First-principles data

With DFT (PBEsol), we obtain for the neutral point defect S_Se (site 2 of 3) in Cd6SSe5 (No. 146) (24-atom cell, chemical potentials of the pure elements) a formation energy of -0.11 eV.

Calculations on HfAl4NbC6 (C2/m) with DFT (PBE) yield a formation energy of 0.11 eV per atom.

With PBE0@PBE, we obtain for a free-standing 2D crystal of 1T-HfS2 (1-layer) a calculated band gap of 2.80 eV. As measured, bulk HfS2 (1T layered, P-3m1) has a band gap of 2.0 eV.

With HSE06@PBE, we obtain for Ga3InO6 (No. 7) a calculated band gap of 3.13 eV. Experiment gives (In0.25Ga0.75)2O3 (alloy) a band gap of 4.55 eV (film).

With DFT (PBE), we obtain for the neutral point defect Ge_i in GeSi5 (No. 119) (30-site supercell) a calculated widest gap near the Fermi level of 0.499 eV and a calculated gap between filled and empty levels of 0.000 eV.

Calculations on TiGeAs2O (P21) with DFT (PBE) yield a volume of 22.1 Å³ per atom.

With DFT (r2SCAN), we obtain for Pb4SSeTe2 (No. 47) a bulk modulus of 47 GPa.

Calculations on the (001) surface of MnP-type IrSi (Pnma) (9.4 Å film) with DFT-LDA yield a work function of 4.89 eV. As measured, IrSi (Pnma) has a work function of 5.08 eV (photoemission in UHV).

Calculations on a neutral Si vacancy in Si2GeSn (P-4m2) (32-atom cell) with DFT (r2SCAN) yield a mean outward shift of the defect site's first shell of neighbours of -0.202 Å and a largest shift of a host atom of 0.431 Å.

With DFT (PBE), we obtain for GaO4Ta (No. 36) an electron effective mass of 0.67 electron masses.

Calculations on Al5Ni4Pt(110) (No. 123) (6.1 Å thin film) with PET-OMat-S (machine-learned potential) yield a surface energy of 1.42 J/m².

Calculations on NbO10TaV2 (No. 6) with DFT (PBE) yield a volume of 16.0 Å³ per atom.

With DFT (r2SCAN), we obtain for the point defect Al_Ge in GeMgP2 (No. 33) (on 1 of 8 sublattice sites) a calculated widest gap near the Fermi level of 1.689 eV and a calculated gap between filled and empty levels of 0.000 eV. In the lab, undoped GeMgP2 (sphalerite, F-43m) shows a band gap of 2.0 eV.

Calculations on BiS2(001) (No. 12) (13.2 Å thin film) with DFT (r2SCAN) yield an electron affinity of 3.71 eV.

With HSE06@PBE, we obtain for the (010) surface of monoclinic ZrO2 (P21/c) (5.2 Å film) an electron affinity of 1.39 eV. Measurements on ZrO2 (phase not stated) find an electron affinity of 2.4 eV.

With DFT (PBEsol), we obtain for CaZrCo4Si4 (C2/m) a density of states within about 0.2 eV of the Fermi level of 0.539 states/eV per atom.

With HSEsol, we obtain for the point defect P_O (site 1 of 2) in HfO8Si2Th (No. 119) (on 1 of 24 sublattice sites) (remark: doubtful) a calculated widest gap near the Fermi level of 1.854 eV.

Calculations on B2CoFe(100) (No. 31) (4.5 Å thin film) with WC yield a work function of 5.01 eV.

With PET-OMAD-S (machine-learned potential), we obtain for HgINa2S (No. 123) a volume of 29.6 Å³ per atom.

Calculations on the (001) surface of CoNiSi4 (C2/m) (6.4 Å film) with SevenNet-0 (machine-learned potential) yield a surface energy of 1.25 J/m².

With DFT (PBE), we obtain for MgO3Si(001) (No. 12) (11.1 Å thin film) a mean distance to the nearest neighbour of 1.703 Å, a distance between the film's outermost nuclei of 10.00 Å and a shortest distance between two atoms of 1.594 Å.

Calculations on CuSc (No. 166) with PET-MAD-S 1.6 (machine-learned potential) yield a volume of 17.1 Å³ per atom. In the lab, CuSc (Pm-3m) shows a volume of 17.26 Å³/atom (diffraction).

With SevenNet-l3i5 (machine-learned potential), we obtain for the (100) surface of CoAuPb4 (I422) (6.9 Å film) a surface energy of 0.21 J/m².

Calculations on the neutral point defect Vac_Si (next to 4 Ge) in Ge3Si (No. 2) (Ge-rich limit, 32-atom supercell) with DFT (PBEsol) (remark: doubtful: it includes the strain energy of another functional's geometry) yield a formation energy of 2.37 eV.

With DFT-LDA, we obtain for the point defect Sn_Al (site 2 of 4) in Al4SSe3 (No. 156) (on 1 of 16 sublattice sites) (remark: doubtful: it includes the strain energy of another functional's geometry) a substitution energy of 1.52 eV.

With DFT (r2SCAN), we obtain for Ga3Ti(111) (No. 221) (4.5 Å thin film) a work function of 4.34 eV.

Calculations on MoSSe3W (No. 156) with PBEsol0 yield a calculated widest gap near the Fermi level of 1.962 eV and a calculated gap between filled and empty levels of 1.962 eV.

Calculations on AlGaInN3 (No. 156) with WC (remark: doubtful: it includes the strain energy of another functional's geometry) yield a formation energy of -0.62 eV per atom.

With PBEsol+D3(BJ), we obtain for a sheet of Bi2Te2S (R-3m) (1 layer) an ionization energy of 5.47 eV.

Calculations on a free-standing 2D crystal of GaIn2S3 with DFT (PBEsol) (remark: doubtful) yield an electron affinity of 4.55 eV.

With PW91, we obtain for B2 AgZn a calculated band gap of 0.00 eV. Experiment gives AgZn (phase not stated) a band gap of 0 eV (metallic, no gap).

Calculations on a free-standing 2D crystal of S2Se2SnTa (No. 6) (1-layer) with DFT (PBE) yield a density of states within about 0.2 eV of the Fermi level of 0.421 states/eV per atom.